Simulation summary

Task: estimate the PBEsol result for SiGe (Cm) (-3% uniaxial strain parallel to [100]).
Answer: volume 22.7 Å³/atom

Task: estimate the MACE-MPA-0 (machine-learned potential) result for CoPdSn4 (P4/mmm).
Answer: volume 21.8 Å³/atom

Task: estimate the LDA result for ZrNbC (P2/m).
Answer: volume 15.0 Å³/atom

Task: estimate the PBE result for W6CdSiSe6 (P-6).
Answer: volume 20.2 Å³/atom

Task: estimate the r2SCAN+SOC result for Zr3HfO8 (P4/mmm).
Answer: volume 10.9 Å³/atom

Q: What does EAM (force field) give for Fe2Co3Pt3 (P-4m2) (-1.6% (001) biaxial strain)?
A: The volume is 12.3 Å³/atom.

Q: What does PET-OMat-S (machine-learned potential) give for V2MnFe (P4/mmm)?
A: The volume is 11.8 Å³/atom.

As measured, Y3TaO7 (C2221) at ambient pressure has a volume of 13.17 Å³/atom (diffraction).
Task: estimate the PET-OMat-S+D3(BJ) (machine-learned potential) result for Y3TaO7 (Cmcm) (under 4 GPa).
Answer: volume 12.9 Å³/atom

Q: What does SevenNet-l3i5 (machine-learned potential) give for Au5CuSn6 (P-3m1) (+0.8% (0001) biaxial strain)?
A: The volume is 23.2 Å³/atom.

Q: What does optB88-vdW give for Pb2Bi2Te5 (P-3m1)?
A: The volume is 37.5 Å³/atom.

In experiments on GaP (F-43m), the volume is 20.24 Å³/atom (diffraction).
Q: What does PBE give for zinc-blende gallium phosphide?
A: The volume is 20.8 Å³/atom.

Q: What does PET-OMAD-S (machine-learned potential) give for Hf2GaAl (Cmmm) (-1% biaxial strain in the (010) plane)?
A: The volume is 18.0 Å³/atom.

Task: estimate the SevenNet-0 (machine-learned potential) result for In2AlN3 (Cmc21) (+1% biaxial strain in the (001) plane).
Answer: volume 14.2 Å³/atom

Task: estimate the r2SCAN result for Cd4SeS3 (P-43m).
Answer: volume 26.2 Å³/atom

In experiments on unstrained CaFCl (P4/nmm), the volume is 17.23 Å³/atom (diffraction).
Q: What does PET-MAD-S 1.6 (machine-learned potential) give for rorisite (CaFCl) (P4/nmm) (+3.6% biaxial strain in the (100) plane)?
A: The volume is 18.0 Å³/atom.

Q: What does MACE-MPA-0 (machine-learned potential) give for Ba3HfTi2O9 (Pmm2) (+0.8% (001) biaxial strain)?
A: The volume is 14.1 Å³/atom.

Q: What does rSCAN give for HfZr2O6 (P-3m1)?
A: The volume is 10.8 Å³/atom.

Task: estimate the MACE-MPA-0 (machine-learned potential) result for AlInO3 (R3c) (under 5 GPa).
Answer: volume 10.2 Å³/atom

Task: estimate the CHGNet 0.3.0 (machine-learned potential) result for BaSrHfTiO6 (F-43m) (under 10 GPa).
Answer: volume 12.9 Å³/atom

Q: What does PBE give for AlNbO4 (aluminum niobate) (Pmma)?
A: The volume is 13.4 Å³/atom.

Task: estimate the PBEsol result for Bi2FeAlO6 (R3) (remark: not the ground state).
Answer: volume 11.7 Å³/atom

Q: What does LDA give for Al2NP (R3m)?
A: The volume is 14.6 Å³/atom.

Task: estimate the PBE+U result for MgEu2BSi2 (Fddd).
Answer: volume 22.1 Å³/atom

Task: estimate the MACE-MPA-0 (machine-learned potential) result for Ca2Zn3O5 (Immm) (under 16 GPa).
Answer: volume 11.0 Å³/atom

Task: estimate the LDA result for ReMoSSe3 (P3m1).
Answer: volume 18.3 Å³/atom

Task: estimate the PET-OMat-S (machine-learned potential) result for FeNiP (Pm) (+1% (010) biaxial strain).
Answer: volume 11.1 Å³/atom

Q: What does PBEsol give for TaW2SiGe5 (Cm)?
A: The volume is 15.0 Å³/atom.

In experiments on NiSb2 (Pnnm), the volume is 20.95 Å³/atom (diffraction).
Q: What does r2SCAN give for marcasite-type nickel diantimonide?
A: The volume is 21.1 Å³/atom.

Q: What does PBEsol give for RuRhCo2 (P3m1)?
A: The volume is 12.0 Å³/atom.

Q: What does PET-OMAD-S (machine-learned potential) give for Y2Sc2BN5 (I4/mmm)?
A: The volume is 12.0 Å³/atom.

In the lab, KAu5 (P6/mmm) shows a volume of 20.75 Å³/atom (diffraction).
Q: What does r2SCAN give for KAu5 (P6/mmm)?
A: The volume is 21.4 Å³/atom.

Task: estimate the PBE+D3(BJ) result for Cd2SeTe (R3m).
Answer: volume 32.0 Å³/atom